Simulation summary

Cs2Gd2TeS3 in P3m1 was studied in HSE06, where its calculated direct gap Eg^dir equals 1.67 eV and its calculated band gap including spin-orbit coupling equals 1.45 eV.
Within r2SCAN, Cu2Cd3P10 in R3m is found to have a hole eff. mass (ab plane) of 0.73 mₑ and a hole eff. mass (c direction) of 0.33 mₑ.
Pt6CuSn in Fm-3m was studied in r2SCAN, where its Pt 5d projected DOS at the Fermi level (states/eV per Pt atom) equals 0.91, its Cu 3d projected DOS at the Fermi level (states/eV per Cu atom) equals 0.43, its Sn 5s projected DOS at the Fermi level (states/eV per Sn atom) equals 0.068 and its Sn 5p projected DOS at the Fermi level (states/eV per Sn atom) equals 0.024.
ThTcAsN in P4/nmm was studied in r2SCAN, where its D(EF) with spin-orbit interaction equals 0.30 per eV per atom.
NiRhTe4 in P2/m was studied in r2SCAN+rVV10, where its D(EF) with spin-orbit interaction equals 0.31 per eV per atom.
Within r2SCAN, SrCa3Pd in Pm is found to have a Sr 4d projected DOS at the Fermi level (states/eV per Sr atom) of 0.79, a Ca 3d projected DOS at the Fermi level (states/eV per Ca atom) of 0.54 and a Pd 4d projected DOS at the Fermi level (states/eV per Pd atom) of 0.070.
Within r2SCAN, ordered Zr0.5Ti0.5Al in P4/mmm is found to have a formation energy per atom of -0.46 eV atom⁻¹.
RbVF4·2H2O in C2/c was studied in r2SCAN+U, where its stiffness coefficient c44 equals 7.9 GPa, its stiffness coefficient c55 equals 13.7 GPa, its stiffness coefficient c66 equals 12.2 GPa, its stiffness coefficient c15 equals 9.0 GPa, its stiffness coefficient c25 equals 1.0 GPa and its stiffness coefficient c35 equals 3.9 GPa.
Cr2Rh3Zn in Pmmm was studied in r2SCAN, where its stiffness coefficient c11 equals 314 GPa, its stiffness coefficient c12 equals 172 GPa, its stiffness coefficient c13 equals 78.3 GPa, its stiffness coefficient c22 equals 241 GPa, its stiffness coefficient c23 equals 178 GPa and its stiffness coefficient c33 equals 307 GPa.
Fr2LiGaF6 in P-3m1 was studied in r2SCAN, where its conduction-band density-of-states effective mass equals 0.43 mₑ, its CB effective density of states at room temperature equals 7e+18 per cm³, its energy separation between the two lowest conduction bands equals 2.14 eV, its hole effective mass equals 19 mₑ, its mdh* equals 23 mₑ and its Nv at room temperature equals 2.7e+21 per cm³.
Y4RhPd3 in Pmm2 was studied in r2SCAN, where its CIELAB lightness L* equals 77, its a* value equals 0.00, its CIELAB b* equals 4 and its CIELAB chroma equals 4.
Li6HgSn in R-3m was studied in r2SCAN, where its CIELAB lightness L* equals 83, its a* value equals -7, its CIELAB b* equals 40 and its CIELAB chroma equals 41.
La7Y3 in Immm was studied in r2SCAN, where its formation energy per atom equals 0.06 eV atom⁻¹.
Within r2SCAN+rVV10, C40H24S2 in P-1 is found to have a Pugh's ratio B/G of 2.71, a longitudinal wave speed cL of 3.55 km/s, a vt of 1.77 km/s, an average sound velocity of 1.98 km/s, a Debye temperature (ΘD) of 274 K and a κ_min of 0.85 W/m-K.
AcFeN3 in C2/m was studied in HSE06, where its calculated VBM–CBM gap equals 2.00 eV.
CrV3Sb2(PO4)6 in P1 was studied in r2SCAN+U, where its Nv at room temperature equals 4.1e+20 per cm³, its energy separation to the next valence band of the same spin equals 0.02 eV and its energy spacing ΔE between the α- and β-spin valence-band tops equals 0.09 eV.
ScPt2B in P6222 was studied in r2SCAN, where its product of resistivity and electron mean free path along the least favourable axis equals 94.6 ×10⁻¹⁶ Ω m².
Ag3PuCl2F6 in C2/m was studied in r2SCAN+U, where its ħω_p equals 0.34 eV, its r.m.s. Fermi speed equals 0.67 ×10⁵ m/s, its ρλ equals 416 ×10⁻¹⁶ Ω m², its minimum unscreened plasma frequency equals 0.23 eV, its maximum plasma energy ħω_p equals 0.41 eV and its product of resistivity and electron mean free path along the most favourable axis equals 325 ×10⁻¹⁶ Ω m².
NaCu2HgF8 in I422 was studied in r2SCAN, where its D(EF) with spin-orbit interaction equals 0.45 per eV per atom.
Y4Cu3O4S4 in I-42m was studied in r2SCAN, where its 4d orbital population per Y atom (occupied states) equals 1.3, its yttrium 4d band centre (filled states only, Fermi level at zero) equals -3.78 eV, its 3d orbital population per Cu atom (occupied states) equals 9.7, its copper 3d band centre (filled states only, Fermi level at zero) equals -2.13 eV, its 2p orbital population per O atom (occupied states) equals 4.9 and its oxygen 2p band centre (filled states only, Fermi level at zero) equals -3.36 eV.
RbMgRuBr6 in P312 was studied in r2SCAN+rVV10, where its conduction-band density-of-states effective mass equals 2.8 mₑ, its CB effective density of states at room temperature equals 1.2e+20 per cm³, its energy of the next same-spin conduction band above the lowest conduction band equals 1.33 eV, its exchange splitting between the conduction band minima of the two spin channels equals 1.20 eV, its hole effective mass equals 7.9 mₑ and its mdh* equals 6.7 mₑ.
trirutile-type Li2MoF6 was studied in r2SCAN+U, where its average atomic basin volume of lithium from Bader analysis equals 3.0 Å3, its average atomic basin volume of molybdenum from Bader analysis equals 10.5 Å3 and its average atomic basin volume of fluorine from Bader analysis equals 13.8 Å3.
Within r2SCAN, Mg3PdIn3Ge2 in P-62m is found to have a reflectance at 450 nm of 62 %, a reflectance at 550 nm of 59 %, a reflectance at 633 nm of 67 % and a reflectance at 650 nm of 68 %.
Ba6Rh2PdAg in R3 was studied in r2SCAN, where its Ba 5d projected DOS at the Fermi level (states/eV per Ba atom) equals 0.69, its Rh 4d projected DOS at the Fermi level (states/eV per Rh atom) equals 0.21, its Pd 4d projected DOS at the Fermi level (states/eV per Pd atom) equals 0.060 and its Ag 4d projected DOS at the Fermi level (states/eV per Ag atom) equals 0.016.
Within r2SCAN, KAgHfS3 in P21/m is found to have a mean Bader charge on potassium atoms of 0.84 e, a mean Bader charge on silver atoms of 0.26 e, a mean Bader charge on hafnium atoms of 2.24 e and a mean Bader charge on sulfur atoms of -1.12 e.
Nb3Si(PO4)6 in R3 was studied in r2SCAN, where its conduction-band effective mass parallel to the ab plane equals 4.4 mₑ and its conduction-band effective mass along c equals 2.8 mₑ.
LaCuZnP2 in P3m1 was studied in r2SCAN, where its K0 equals 90 GPa.
Experiment gives CaPd5 (P6/mmm) a volume of 16.15 Å³/atom (diffraction). Within r2SCAN, CaPd5 in P6/mmm is found to have a cell volume per atom of 17.9 A^3/atom.
C5H4ClNO3S in P21/c was studied in r2SCAN+rVV10, where its formation energy per atom equals -0.43 eV atom⁻¹.
Within r2SCAN+rVV10, Rb6AuH3Cl2 in C2/m is found to have a calculated direct band gap with SOC of 2.98 eV.
Within r2SCAN, Mg2Ni3Ge2 in R3m is found to have a calculated VBM–CBM gap of 0.00 eV.
Within r2SCAN+U, TlSr2PuBr8 in P2/m is found to have a 4p orbital population per Br atom (occupied states) of 5.6 and a VBM-referenced center of mass of the occupied Br 4p partial DOS of -1.96 eV.